{"formula": "Mg5Zr3", "sg": "I4/mmm", "case": "-3% (001) biaxial strain", "xc": "DFT-HSE06", "average volume per atom [Å^3/atom]": 21.3}
{"formula": "Ga4Al2N5Sb", "sg": "Cm", "xc": "DFT-r2SCAN", "average volume per atom [Å^3/atom]": 13.6}
{"formula": "MnAu8Cu2", "sg": "C2/m", "case": "+1.5% biaxial strain in the (100) plane", "xc": "PET-OMat-S (machine-learned potential)", "average volume per atom [Å^3/atom]": 16.7}
{"formula": "HfAl3C3Si", "sg": "R3m", "xc": "DFT-HSE06", "average volume per atom [Å^3/atom]": 12.2}
{"formula": "SrCaCu2As2", "sg": "P-3m1", "case": "-0.75% uniaxial strain along [0001]", "xc": "PET-OMAD-S (machine-learned potential)", "average volume per atom [Å^3/atom]": 20.4}
{"formula": "InAl3O6", "sg": "C2/m", "xc": "DFT-r2SCAN", "average volume per atom [Å^3/atom]": 10.7}
{"formula": "C19H14F6N2", "sg": "P-1", "case": "under 1.5 GPa", "xc": "r²SCAN+D3(BJ)", "remark": "doubtful: the cell isn't fully relaxed", "average volume per atom [Å^3/atom]": 9.1, "experimental value": "C19H14F6N2 (P-1) at ambient pressure: volume = 10.38 Å³/atom (90 K, diffraction)"}
{"formula": "LaIrGaSi", "sg": "Cmcm", "xc": "DFT-HSE06", "average volume per atom [Å^3/atom]": 20.3}
{"formula": "C6H2B2Cl2O4", "sg": "P-1", "xc": "HSE06+D3", "average volume per atom [Å^3/atom]": 13.6, "experimental value": "volume = 13.04 Å³/atom (100 K, diffraction)"}
{"formula": "CdZn4SeTe4", "sg": "Imm2", "xc": "DFT-PBEsol", "average volume per atom [Å^3/atom]": 27.9}
{"formula": "Y3Ge7", "sg": "Cmmm", "case": "+3.6% (001) biaxial strain", "xc": "DFT-r2SCAN", "average volume per atom [Å^3/atom]": 21.5}
{"formula": "In6AlSb7", "sg": "R3m", "case": "uniaxially strained by +1.5% along [1-100]", "xc": "BEEF-vdW", "average volume per atom [Å^3/atom]": 36.6}
{"formula": "Hf2SnSe6", "sg": "C2/m", "xc": "rev-vdW-DF2", "average volume per atom [Å^3/atom]": 26.2}
{"formula": "PbTi2SnO6", "sg": "Fm-3m", "case": "at 8 GPa", "xc": "SG4", "average volume per atom [Å^3/atom]": 11.5}
{"formula": "Ba3Ag2Bi4", "sg": "C2/m", "xc": "DFT-r2SCAN", "average volume per atom [Å^3/atom]": 35.9}
{"formula": "Ga2Te5", "sg": "I4/m", "case": "+2% uniaxial strain along [100]", "xc": "PET-OMat-S+D3(BJ) (machine-learned potential)", "average volume per atom [Å^3/atom]": 30.7}